Simulation summary

Q: What does PBEsol+DMFT give for tetragonal Tl2NbBr4I2 in I4/mmm?
A: The calculated band gap is 0.00 eV.

Q: What does WC give for orthorhombic MnIrNiAl in Pmmm?
A: The calculated band gap is 0.00 eV.

Task: estimate the GGA-PBEsol result for cubic manganese monogermanide in P2_13 (under uniaxial strain of -1.5% in the [001] direction).
Answer: calculated band gap 0.00 eV
In the lab, unstrained MnGe (P213) shows a band gap of 0 eV (a metal, no gap).

Task: estimate the r²SCAN result for monoclinic Rh2Pt5 in C2/m (under uniaxial strain of +2% in the [100] direction).
Answer: calculated band gap 0.00 eV

Q: What does HSE give for tetragonal NaLuRhSb in P-42m?
A: The calculated band gap is 0.00 eV.

Task: estimate the HSE result for Hf2ZrTi3Sn3 in Amm2.
Answer: calculated band gap 0.00 eV

Q: What does HSE give for tetragonal Cr5B3 in I4/mcm (+1.5% (001) biaxial strain, out-of-plane dimension fixed)?
A: The calculated band gap is 0.00 eV.
Measurements on unstrained Cr5B3 (I4/mcm) find a band gap of 0 eV (metallic, no gap).

Task: estimate the HSE result for CoNiP in P4/nmm (+3% biaxial strain in the (100) plane, other dimensions held).
Answer: calculated band gap 0.00 eV

Q: What does GGA-PBEsol give for HgAl4P4Te in R3m?
A: The calculated band gap is 0.00 eV.

Q: What does HSE give for monoclinic SrZn2F6 in C2/m?
A: The calculated band gap is 6.84 eV.

Q: What does DFT-LDA give for orthorhombic CrAsSiO in Pmmn (90° spin spiral)?
A: The calculated band gap is 0.00 eV.

Task: estimate the HISS result for tetragonal WCr2PtC in P4/mmm ((001) plane strained biaxially by -0.5%).
Answer: calculated band gap 0.00 eV

Q: What does MS-PBEl give for tetragonal Ti3In in I4/mmm?
A: The calculated band gap is 0.00 eV.

Task: estimate the r²SCAN result for CrRhNi6 in Fmmm.
Answer: calculated band gap 0.00 eV

Q: What does GGA-PBEsol give for monoclinic MnAg2 in C2/m?
A: The calculated band gap is 0.00 eV.

Task: estimate the vdW-DF-cx result for tetragonal HfTaW2Ge2 in P4mm.
Answer: calculated band gap 0.00 eV